Calculated properties

formula, space group, case, method, result, measured
InAlSb2, I-42d, +2% biaxial strain in the (001) plane, DFT-PBEsol, cell length a 6.466 Å; c 12.39 Å; density 4.941 g/cm³; average nearest-neighbor distance 2.726 Å; smallest first-neighbour distance of aluminum 2.689 Å; longest Al–neighbour distance in the first coordination sphere 2.689 Å, -
Mo2S3Te, "Imm2, #44", +1.6% uniaxial strain along [100], PBE+D3(BJ), cell length a 3.281 Å; b lattice parameter 25.59 Å; c 5.533 Å; density 5.945 g/cm³; average nearest-neighbor distance 2.446 Å; smallest first-neighbour distance of sulfur 2.381 Å, -
WTi3CN3, P3m1, +1.5% uniaxial strain along [11-20], DFT-PBE, cell length a 2.935 Å; c 10.94 Å; density 7.694 g/cm³; average nearest-neighbor distance 2.134 Å; smallest first-neighbour distance of carbon 2.107 Å; longest C–neighbour distance in the first coordination sphere 2.196 Å, -
Hf3TiO8, "Amm2, #38", -, DFT-PBEsol, cell length a 3.513 Å; b lattice parameter 7.018 Å; c 10.26 Å; density 9.337 g/cm³; average nearest-neighbor distance 1.998 Å, -
α-Cd3TeO6, -, -1% biaxial strain in the (001) plane, DFT-PBEsol, cell length a 5.461 Å; b lattice parameter 5.607 Å; c 9.798 Å; density 7.433 g/cm³; average nearest-neighbor distance 2.028 Å; smallest first-neighbour distance of oxygen 1.930 Å, "Cd3TeO6 (P21/c): a = 5.499, b = 5.639 Å (X-ray diffraction, on the paper's own axes)"
Cs2Pb2Cl3Br3, P-4m2, -, DFT-PBEsol, cell length a 5.748 Å; c 11.52 Å; density 4.478 g/cm³; average nearest-neighbor distance 3.087 Å, -
CdZnS2, "R3m, #160", -1.6% uniaxial strain along [0001], DFT-r2SCAN, cell length a 3.987 Å; c 19.40 Å; density 4.513 g/cm³; average nearest-neighbor distance 2.378 Å; smallest first-neighbour distance of zinc 2.309 Å; longest Zn–neighbour distance in the first coordination sphere 2.397 Å, -
WMo6, Fmmm, -, DFT-PBEsol, cell length a 3.132 Å; b lattice parameter 4.433 Å; c 31.06 Å; density 11.70 g/cm³; average nearest-neighbor distance 2.712 Å, -
Zr3MnNi2Ge6, "Immm, #71", -, DFT-PBE, cell length a 5.368 Å; b lattice parameter 7.987 Å; c 17.69 Å, -
Mn2GaAlO5, "P6_3/mmc, #194", -, PBE+U, cell length a 3.232 Å; c 23.38 Å, -
CdMnO2, C2/m, -, DFT-PBE, cell length a 5.660 Å; b lattice parameter 3.229 Å; c 5.756 Å; density 6.702 g/cm³; average nearest-neighbor distance 2.244 Å; angle β between the conventional lattice vectors a and c 110.1 degrees, -
TaW2Mo, "P2/m, #10", -, DFT-PBEsol, cell length a 2.757 Å; b lattice parameter 4.487 Å; c 5.247 Å; density 16.76 g/cm³; average nearest-neighbor distance 2.736 Å; angle β between the conventional lattice vectors a and c 100.3 degrees, -
Co4MnSbO8, C2/m, -, PBE+U, cell length a 10.44 Å; b lattice parameter 6.028 Å; c 6.230 Å; angle β between the conventional lattice vectors a and c 125.0 degrees, -
ScTaC2, "R-3m, #166", -, DFT-PBEsol, cell length a 3.173 Å; c 15.79 Å; density 9.047 g/cm³; average nearest-neighbor distance 2.234 Å, -
CsCuBr3, C2221, -1% biaxial strain in the (010) plane, DFT-r2SCAN, cell length a 7.621 Å; b lattice parameter 12.89 Å; c 12.59 Å; density 4.685 g/cm³; average nearest-neighbor distance 2.664 Å; smallest first-neighbour distance of copper 2.372 Å, "CsCuBr3 (C2221): a = 7.666, b = 12.776, c = 12.653 Å (diffraction, on the paper's own axes)"
Au, Im-3m, -, DFT (LDA), cell length a 3.214 Å, -
LiNiTaO4, "C2, #5", -, PBE+U, cell length a 8.902 Å; b lattice parameter 8.644 Å; c 8.278 Å; angle β between the conventional lattice vectors a and c 90.20 degrees, -
InGa2AlSb4, "Cm, #8", -, DFT-PBE, cell length a 14.82 Å; b lattice parameter 4.470 Å; c 7.754 Å; density 5.042 g/cm³; average nearest-neighbor distance 2.709 Å; angle β between the conventional lattice vectors a and c 100.0 degrees, -
HgZn2PSb, "P4mm, #99", -, DFT-PBE, cell length a 3.897 Å; c 8.333 Å; density 6.352 g/cm³; average nearest-neighbor distance 2.645 Å, -
LaHF, "F-43m, #216", at 12 GPa, DFT-PBE, cell length a 5.568 Å; density 6.113 g/cm³; average nearest-neighbor distance 2.411 Å; average distance from the La site to its 8 nearest neighbors 2.411 Å, -
CaIn2Si2, "P4mm, #99", +2% biaxial strain in the (001) plane, DFT-PBEsol, cell length a 4.436 Å; c 7.063 Å; density 3.893 g/cm³; average nearest-neighbor distance 2.785 Å; smallest first-neighbour distance of silicon 2.699 Å; longest Si–neighbour distance in the first coordination sphere 3.223 Å, -
Li4NiSi2O7, "Cc, #9", -, PBE+U, cell length a 13.29 Å; b lattice parameter 5.461 Å; c 8.015 Å; angle β between the conventional lattice vectors a and c 95.60 degrees, -
Li8CeO6, "R-3, #148", -, DFT-PBEsol, cell length a 5.580 Å; c 16.02 Å; density 3.364 g/cm³; average nearest-neighbor distance 1.939 Å, "a = 5.643, c = 16.027 Å (Li8SnO6 type)"
Ba2NbSnO6, P4/mmm, -, DFT-PBE, cell length a 4.193 Å; c 8.445 Å; density 6.513 g/cm³; average nearest-neighbor distance 2.231 Å; smallest first-neighbour distance of niobium 1.964 Å; longest Nb–neighbour distance in the first coordination sphere 2.096 Å, -